Simulation summary

Compound & Symmetry & System & Functional & Remark & Theoretical band gap Eg [eV] & measured \\
\hline
brookite titania & - & shear strain of +4.5% between the [010] and [001] directions & B3LYP & - & 4.22 & unstrained TiO2 (brookite, Pbca): band gap = 3.3 eV \\
intermetallic NbSn2 & No. 140 & - & AM05 & - & 0.00 & NbSn2 (Fddd): band gap = 0 eV (a metal, no gap) \\
SrPtI6 (strontium platinum iodide) & No. 166 & - & rVV10 & doubtful: the gap is so narrow that the bands may be crossed or inverted & 0.09 & - \\
Ga3Te4 (gallium telluride) & No. 12 & - & r2SCAN meta-GGA & - & 0.00 & - \\
InAlPSb & P-4m2 & - & HSE06 hybrid DFT & - & 0.81 & - \\
C6H4BrNO & No. 4 & under 3 GPa & DD-RSH-CAM & - & 3.76 & - \\
BeCu2GeSe4 & No. 40 & - & r2SCAN meta-GGA & - & 0.00 & - \\
C18H10Cl2 & No. 2 & under 4 GPa & HSE06+D3(BJ) & - & 1.43 & - \\
HfZr4Se5Te5 & No. 156 & cell parameters taken from HfTi4Se5Te5 & r²SCAN+rVV10 & - & 0.00 & - \\
orthorhombic bismuth(III) selenide & - & -0.75% axial strain in the [010] direction & r2SCAN meta-GGA & - & 1.29 & unstrained Bi2Se3 (phase not stated): band gap = 0.3 eV (approximate value) \\
1T-platinum(IV) sulfide & - & shear strain of +2.25% between the [1-100] and [0001] directions & GFN1-xTB (tight binding) & doubtful: it relaxed to a cell whose proportions differ from the given one's by over 8% & 0.00 & unstrained PtS2 (P-3m1): band gap = 0.95 eV (layer-type structure) \\
B20-type manganese monogermanide & - & - & HSE06 hybrid DFT & - & 0.00 & band gap = 0 eV (a metal, no gap) \\
CsTlCu2F4 (cesium thallium copper fluoride) & No. 23 & - & HSE06 hybrid DFT & - & 3.55 & - \\
intermetallic MgHf2Ni4Al & No. 164 & - & HSE06 hybrid DFT & - & 0.00 & - \\
HfSnS4 & P-4m2 & - & GW (G₀W₀@PBEsol) & - & 1.98 & - \\
intermetallic TiNiCo2 & No. 123 & - & SCAN & doubtful: it relaxed to a cell whose proportions differ from the given one's by over 8% & 0.00 & - \\
Sb2AsTe & C2/m & +3% shear strain between [010] and [100] & r²SCAN-L & - & 0.00 & - \\
intermetallic CaAgBi & No. 187 & cell parameters taken from CaAgSb & SCAN & - & 0.00 & - \\
W2GaC & R3m & on the lattice of Nb2GaC & HSE06 hybrid DFT & - & 0.00 & - \\
intermetallic Sr2Au3Ag4 & No. 69 & +1.5% axial strain in the [001] direction & HSE06 hybrid DFT & - & 0.00 & - \\
intermetallic MnFeSn & No. 62 & (001)-plane biaxial strain: -1.2% & DFT (PBEsol) & - & 0.00 & - \\
PdTi7Ge4 (palladium titanium germanide) & No. 164 & - & HISS & - & 0.00 & - \\
BaZn2As2 & P-3m1 & - & HSE06 hybrid DFT & - & 1.09 & BaZn2As2 (tetragonal ThCr2Si2-type (beta), I4/mmm): band gap = 0.23 eV (ceramic, four-probe dc conductivity) \\
intermetallic MoPd2 & No. 71 & - & r²SCAN+D3(BJ) & - & 0.00 & - \\
SnH2F2 & No. 15 & under 2 GPa & DD-RSH-CAM & - & 7.65 & - \\
Ba2YInAg2S2Se4 & No. 12 & - & r²SCAN0 & - & 2.32 & - \\
C10H12N2O8Se2 & P-1 & - & vdW-DF-C09 & - & 3.22 & - \\
ferrocene (C10H10Fe) & No. 14 & under 1 GPa & mBJ & - & 3.64 & - \\
AgBi3O6 (silver bismuth oxide) & No. 10 & cell parameters taken from CuBi3O6 & r2SCAN meta-GGA & - & 0.87 & - \\
Nb2AlC MAX phase & No. 194 & shear strain of +3.6% between the [1-100] and [11-20] directions & WC & - & 0.00 & unstrained Nb2AlC (MAX phase, P63/mmc): band gap = 0 eV (a metal, no gap) \\
Na3Ba3P2Bi & No. 189 & under 3 GPa & vdW-DF3-opt2 & - & 0.74 & - \\
GaB4AsSb4 & No. 8 & (001)-plane biaxial strain: -3.6% & mBEEF & - & 0.00 & - \\